Task: estimate the r²SCAN result for the (001) surface of MgYPd in Pnma (4.3 Å film).
Answer: calculated band gap 0.00 eV

Q: What does HSE06 give for the (110) Mo₃Nb₂ surface in P4/mmm (d_slab = 6.7 Å)?
A: The calculated band gap is 0.00 eV.

Q: What does HISS+SOC give for the (110) surface of Ba2Se3 in I41md (12.8 Å film)?
A: The calculated band gap is 2.36 eV.

Q: What does r²SCAN give for Al₄Co₅NiTa₂ in I4/mmm?
A: The calculated band gap is 0.00 eV.

Q: What does HISS give for a sheet of SSeW in Pm (2 monolayers)?
A: The calculated band gap is 1.91 eV.
Measurements on SSeW (P3m1) find an optical gap of 1.89 eV (film, 1 layer, 4 K, reflectance contrast and photoluminescence).

Task: estimate the vdW-DF3-opt2 result for Y5ScIn2N2 in I4/mmm.
Answer: calculated band gap 0.00 eV

Task: estimate the mBEEF result for Al₁₂Mo₂Nb in Cm.
Answer: calculated band gap 0.00 eV

Q: What does HSE06 give for a (010) film of Ca₂CdPt₂ (thickness ~9 Å, Pd replacing the outermost Pt atoms)?
A: The calculated band gap is 0.00 eV.